DFT results

* CsH6AsC2Se2 (#15), Ge_As center, 1 in every 4 substituted: r²SCAN net spin moment of the cell 1 μB, largest spin moment on one atom 0.292 μB
* NaTi7Al4N4 (Pm), close pair: HISS density of states within about 0.4 eV of the Fermi level 0.337 states/eV per atom
* Co3Pd (I4/mmm): r²SCAN density of states within about 0.4 eV of the Fermi level 0.778 states/eV per atom, spin polarisation near the Fermi level -68.35 %, largest spin moment on one atom 2.085 μB
* SrAgVTe3 (P21/m), (001) surface, 9.4 Å film: HSE net moment 0.33 μB per atom
* TaRu2 (#227): r²SCAN density of states within about 0.4 eV of the Fermi level 1.107 states/eV per atom
* CaMgSb2 (#59), (100) facet, thickness t = 8.7 Å: PET-OMAD-S (machine-learned potential) surface energy 0.67 J/m²
* HfZr5RuS (#1): r²SCAN energy of formation -0.53 eV per atom
* Ba2Cu3BiO6 (#123), (101) facet, thickness t = 11.0 Å: GGA-PBEsol density of states within about 0.2 eV of the Fermi level 0.434 states/eV per atom
* Ag2AlBO4 (#82): MACE-MPA-0 (machine-learned potential) elastic constant C44 50.22 GPa, Poisson's ratio (Hill average) 0.362, longitudinal speed of sound in a polycrystal 5.677 km/s, transverse speed of sound in a polycrystal 2.643 km/s, elastic Debye temperature 394.8 K
* Sn2NiF6, sheet: HSE12 electron affinity 2.48 eV
* CoPt3 (#166), (10-10) facet, thickness t = 7.8 Å: GGA-PBEsol work function 5.39 eV
* CsYSnCl6 (#149): HSE computed band gap 4.81 eV
* Al2O3 (#14), (010) facet, thickness t = 6.0 Å: r²SCAN computed band gap 4.52 eV [experiment: bulk Al2O3 (α, R-3c): band gap 8.8 eV (direct)]
* Ca2MgGa3Al4 (#115), Mg_Ca⁰ center, 30-atom simulation cell, with respect to the elemental phases: MS0 (remark: doubtful: it includes the strain energy of another functional's geometry) defect formation energy 1.73 eV
* ZrCoGe (#129), (100) facet, thickness t = 5.7 Å: WC (remark: doubtful: it includes the strain energy of another functional's geometry) surface energy 2.37 J/m²
* Sr5Bi3 (#193), Pb_Bi center, 1 in every 12 substituted: SG4 (remark: doubtful: it includes the strain energy of another functional's geometry) substitution energy 0.90 eV
* Ti2VC (#194), (11-20) facet, thickness t = 5.9 Å: AM05 (remark: doubtful: it includes the strain energy of another functional's geometry) surface energy 2.47 J/m²
* Ti4Fe3RuAl8 (#215): WC computed band gap 0.36 eV
* La2Au3AgAl4 (#115), V_Au⁰ center (5-fold site), 30-atom simulation cell, with respect to the elemental phases: SevenNet-l3i5 (machine-learned potential) defect formation energy 2.06 eV
* Ga4BP5 (#160): r²SCAN computed widest gap near the Fermi level 0.944 eV, computed gap between filled and empty levels 0.944 eV
* MgV2O4 (#156), Sn_V center (site 6 of 6), 1 in every 12 substituted: MS0 (remark: doubtful: the cell isn't fully relaxed) density of states within about 0.4 eV of the Fermi level 0.388 states/eV per atom, spin polarisation near the Fermi level 97.92 %, net spin moment of the cell 21 μB, largest spin moment on one atom 1.843 μB
* WOBr2I2 (#12): optPBE-vdW density of states within about 0.4 eV of the Fermi level 0.319 states/eV per atom
* GdCrO4 (#141), (110) facet, thickness t = 5.1 Å: PBEsol+SOC net moment 1.33 μB per atom
* Mg5Pt2 (#15), (001) facet, thickness t = 7.5 Å: HISS density of states within about 0.2 eV of the Fermi level 0.339 states/eV per atom
* MoCr (Fd-3m): WC (remark: doubtful: it includes the strain energy of another functional's geometry) energy of formation 0.11 eV per atom
* HfTaC2 (#129), (110) facet, thickness t = 11.3 Å: HSE computed band gap 0.00 eV
* Au2Ag2In (#160), V_Au⁰ center (next to 9 Au and 3 In), 35-atom simulation cell, with respect to the elemental phases: MACE-MPA-0 (machine-learned potential) defect formation energy 0.21 eV
* Rb2NaInF6 (Fm-3m): DSH computed widest gap near the Fermi level 11.80 eV, computed gap between filled and empty levels 11.80 eV
* gamma-ZrH (#131): GGA-PBEsol volume 12.7 Å³ per atom [experiment: volume 13.01 Å³/atom (diffraction)]
* Mg3Y3IrPt2 (P-62m), (10-10) surface, 6.3 Å film: r²SCAN work function 3.28 eV
* HfTiCu (#123), (101) facet, thickness t = 11.7 Å: HISS computed band gap 0.00 eV
* Na2LiNb3Rh3In3 (#44): SevenNet-l3i5 (machine-learned potential) (remark: doubtful: it relaxed to a cell whose proportions differ from the given one's by over 8%) energy of formation -0.12 eV per atom